First-principles data

TiZrHfS6 [Cm, monoclinic], -2.4% uniaxial strain parallel to [010] / rev-vdW-DF2 / calculated minimum direct energy gap: 0.389 eV
Ga2Pb3O6 [I4/mmm, tetragonal] / r2SCAN meta-GGA / calculated minimum direct energy gap: 1.945 eV
HgCd4S4Te [Imm2, orthorhombic] / DD-r²SCANH+SOC / calculated minimum direct energy gap: 1.205 eV
YFrSe2 [R-3m, rhombohedral], +1.6% uniaxial strain parallel to [11-20] / ωB97X / calculated minimum direct energy gap: 7.116 eV
MgCdZn2S4 [Amm2] / vdW-DF-cx / calculated minimum direct energy gap: 1.770 eV
NaHS [I4/m, tetragonal], biaxially strained by -1.2% in the (001) plane / GW (G0W0@r²SCAN) / calculated minimum direct energy gap: 5.048 eV
scheelite-type VYO4 [I4_1/a, tetragonal], biaxially strained by -3% in the (100) plane / HSE06 hybrid DFT / calculated minimum direct energy gap: 4.266 eV [experiment: unstrained VYO4 (I41/amd): band gap = 3.8 eV]
B1 MgO, biaxially strained by +3.6% in the (110) plane / GLLB-SC / calculated minimum direct energy gap: 7.484 eV [experiment: unstrained MgO (rock salt, Fm-3m): band gap = 7.83 eV]
cubic double perovskite BiInCs2Cl6 / r²SCAN+SOC / calculated minimum direct energy gap: 0.328 eV
HgCdMgSe3 [Imm2, orthorhombic] / HSE06 hybrid DFT / calculated minimum direct energy gap: 1.461 eV
CsSiO6I [P312, trigonal] / LAK / calculated minimum direct energy gap: 4.000 eV
BaGaPO [P3m1] / B1WC / calculated minimum direct energy gap: 2.490 eV
Cd2BeTe3 [Cc, monoclinic] / HISS+SOC / calculated minimum direct energy gap: 2.292 eV
AuSr2P [Fm-3m, cubic] / r²SCAN+D3(BJ) / calculated minimum direct energy gap: 1.251 eV
ZnMgO2 [R3m, rhombohedral], biaxially strained by +1.2% in the (10-10) plane / GW (G0W0@r²SCAN) / calculated minimum direct energy gap: 3.609 eV [experiment: ZnMgO2 (alloy, P63mc): band gap = 4.5 eV (film)]
GaSc4N5 [C2/m, monoclinic] / HSE06 hybrid DFT / calculated minimum direct energy gap: 2.340 eV
CaSrCs2Br6 [Fm-3m, cubic] / HSE06 hybrid DFT / calculated minimum direct energy gap: 5.460 eV
Pb8S3SeTe4 [R-3m, rhombohedral] / r²SCANh / calculated minimum direct energy gap: 1.234 eV
AlTlPAs [Cc, monoclinic] / r2SCAN meta-GGA / calculated minimum direct energy gap: 0.808 eV
HfCdCu2S2Se2 [Fmm2, orthorhombic] / HISS / calculated minimum direct energy gap: 2.696 eV
AlGaAsSb [R3m, rhombohedral] / HSE06 hybrid DFT / calculated minimum direct energy gap: 0.178 eV
rock-salt NaF [Fm-3m] / HSE06 hybrid DFT / calculated minimum direct energy gap: 8.634 eV [experiment: optical gap = 10.71 eV]
Sr2GeS4 [P2_1/m, monoclinic] / HSE06 hybrid DFT / calculated minimum direct energy gap: 3.542 eV
Zn2STe [P3m1, trigonal], (11-20) in-plane biaxial strain of +2.4%, no out-of-plane cell relaxation / HISS / calculated minimum direct energy gap: 1.325 eV / E(ε) − E(0): 12.21 meV per atom / avg. in-plane stress (+ = tension): 3.236 GPa
PbK2Se2O8 [R-3m, rhombohedral] / HSE06 hybrid DFT / calculated minimum direct energy gap: 5.726 eV
ZnCdCa2Se2S2 [C2, monoclinic] / DSH / calculated minimum direct energy gap: 3.615 eV
Ge3Si5 [R3m, rhombohedral], -0.8% uniaxial strain parallel to [0001] / HSE06 hybrid DFT / calculated minimum direct energy gap: 1.480 eV / E(ε) − E(0): 0.763 meV per atom / σ_uniaxial (tensile > 0): -1.451 GPa
CuSc3O6 [P-1, triclinic], biaxially strained by +3% in the (010) plane / mTASK / calculated minimum direct energy gap: 1.375 eV
ZnCaBr2 [R-3m, rhombohedral], lattice parameters set to CaHgBr2 values / HISS / calculated minimum direct energy gap: 3.359 eV
BiSb3Se4Te2 [R3m, rhombohedral] / HSE06 hybrid DFT / calculated minimum direct energy gap: 0.799 eV / orientationally averaged effective hole mass (harmonic average): 0.289 m0
AlCsTe2 [Ama2, orthorhombic] / HSE06 hybrid DFT / calculated minimum direct energy gap: 2.921 eV
Cd4STe3 [Amm2, orthorhombic] / evGW0@r²SCAN / calculated minimum direct energy gap: 1.137 eV